Calculated properties

At the HSE06@PBE level, PbGe3Si2N8 in Pm, No. 6 shows a calculated electronic band gap of 2.38 eV.

According to rSCAN, cubic boron phosphide has a calculated electronic band gap of 1.40 eV. Experimentally, BP (F-43m) has a band gap of 2.0 eV (zinc blende).

According to DFT-PBE, Co5NbTa2Ti2 in P4/mmm, No. 123 (-3% biaxial strain in the (110) plane) has a calculated electronic band gap of 0.00 eV.

According to DFT-HSE06, pyrite iron disulfide has a calculated electronic band gap of 2.37 eV.

According to PBE+D3(BJ), 3R-niobium diselenide (-4.5% biaxial strain in the (0001) plane) has a calculated electronic band gap of 0.00 eV. Experiment gives unstrained NbSe2 (P63/mmc) a band gap of 0 eV (a metal, no gap).

According to vdW-DF2, Co2YSi2 in I4/mmm, No. 139 has a calculated electronic band gap of 0.00 eV.

According to DFT (LDA), BiPb2AsO6 in P4/mmm, No. 123 has a calculated electronic band gap of 0.00 eV.

According to HSE06@PBE, ilmenite-type zinc metagermanate has a calculated electronic band gap of 3.86 eV.

According to rev-vdW-DF2, tin monoxide (SnO) in Cmce, No. 64 has a calculated electronic band gap of 1.33 eV. Measurements on SnO (P4/nmm) find a band gap of 0.7 eV (indirect, approximate).

According to DFT-PBEsol, GaAgKCsCl6 in P4_2/mmc, No. 131 (on the lattice of CsKAgInCl6) has a calculated electronic band gap of 0.30 eV.

At the HSE06@PBE level, SnSi3O8 in C2/m, No. 12 (+1% biaxial strain in the (100) plane, other dimensions held) shows a calculated electronic band gap of 5.17 eV.

At the DFT-PBE level, In3Sb in Fm-3m, No. 225 shows a calculated electronic band gap of 0.00 eV.

According to GW (G₀W₀@LDA), tetragonal PbTiO3 in P4mm (+0.8% biaxial strain in the (001) plane) has a calculated electronic band gap of 3.15 eV.

According to HSE06@PBE, α-BeI2 in Ibam has a calculated electronic band gap of 4.71 eV.

According to mBJ, forsterite (magnesium orthosilicate) has a calculated electronic band gap of 7.19 eV. Experimentally, it has a band gap of 8.8 eV (forsterite, 298 K, approximate value).

At the LAK level, cesium cadmium fluoride (CsCdF3) in R3c, No. 161 (on the lattice of CsPbF3) shows a calculated electronic band gap of 3.59 eV.

According to DFT (LDA), MnFe in P4/nmm (-1.5% biaxial strain in the (001) plane) has a calculated electronic band gap of 0.00 eV.

At the DFT-PBEsol level, MoWTaN3 in R3, No. 146 shows a calculated electronic band gap of 0.00 eV.

At the revPBE level, c-silicon shows a calculated electronic band gap of 0.66 eV. Measurements on it find a band gap of 1.12 eV (diamond structure).

According to revTPSS, B20 cobalt monogermanide in P2_13, No. 198 has a calculated electronic band gap of 0.00 eV. Experimentally, it has a band gap of 0 eV (metallic, no gap).

According to DFT-PBEsol, AgGdGe in P-62m, No. 189 (+1.6% biaxial strain in the (0001) plane, other dimensions held) has a calculated electronic band gap of 0.00 eV.

At the DFT-PBE level, Al2Ga3InN6 in P3m1, No. 156 shows a calculated electronic band gap of 1.05 eV.

According to LAK, Ni2PtFe in Pmm2, No. 25 has a calculated electronic band gap of 0.00 eV.

At the HSE06@PBE level, Nb2LiKO6 in R32, No. 155 (at 16 GPa) shows a calculated electronic band gap of 4.03 eV.